1. Na₂Mn(SO₄)F₂ [P2₁/m]: r2SCAN meta-GGA volume 14 Å³ per atom
2. double perovskite La₂MnCrO₆: r2SCAN+U volume 12 Å³ per atom
3. CaPbFe2O6 [Fm-3m]: r2SCAN+rVV10 volume 11 Å³ per atom
4. LiOH [Ama2]: r2SCAN+D4 volume 8 Å³ per atom; vs experiment: LiOH (P4/nmm): volume = 9.08 Å³/atom (diffraction)
5. ScCrTi₂O₆ [P1]: r2SCAN+U volume 11 Å³ per atom
6. SnO [I4₁/a]: DFT (PBE) volume 22 Å³ per atom; vs experiment: SnO (P4/nmm): volume = 17.48 Å³/atom (diffraction)
7. Sr₃CoO₅ [P4̄3m]: r2SCAN+U volume 17 Å³ per atom
8. CsReF₈ [P422]: DFT (PBE) volume 19 Å³ per atom
9. LuTaTc₂ [P4/mmm]: r2SCAN meta-GGA volume 17 Å³ per atom
10. Fe₄Co₂B₃ [I4/mcm]: r2SCAN meta-GGA volume 9 Å³ per atom
11. LiBePO4 [Pc]: r2SCAN meta-GGA volume 10 Å³ per atom
12. BaC₆ [P6₃/mmc]: r2SCAN+rVV10 volume 12 Å³ per atom
13. Hf₃Ti₂Si₃ [P6₃/mcm]: r2SCAN meta-GGA volume 17 Å³ per atom
14. CaCeO₃ [Pnma]: r2SCAN meta-GGA volume 15 Å³ per atom
15. PbWO₄ [Cmc2₁]: r2SCANh volume 14 Å³ per atom; vs experiment: PbWO4 (I41/a): volume = 15.28 Å³/atom (diffraction)
16. Cs2Cr7As6 [C2/m]: DFT (PBE) volume 22 Å³ per atom
17. UIrCP [P4/nmm]: r2SCAN meta-GGA volume 15 Å³ per atom
18. LaOsSi [P4/nmm]: r2SCAN meta-GGA volume 22 Å³ per atom
19. MnO₃Cl [Cmc2₁]: r2SCAN+rVV10 volume 16 Å³ per atom
20. SrAuP [P6₃/mmc]: r2SCAN+rVV10 volume 23 Å³ per atom
21. VCr₂Ge [P4₂/mmc]: r2SCAN meta-GGA volume 13 Å³ per atom
22. ZrIrSi [P6̄2m]: r2SCAN meta-GGA volume 16 Å³ per atom
23. Ti₉N [C2/m]: r2SCAN meta-GGA volume 16 Å³ per atom
24. PuCrH₉ [P6̄m2]: r2SCAN meta-GGA volume 7 Å³ per atom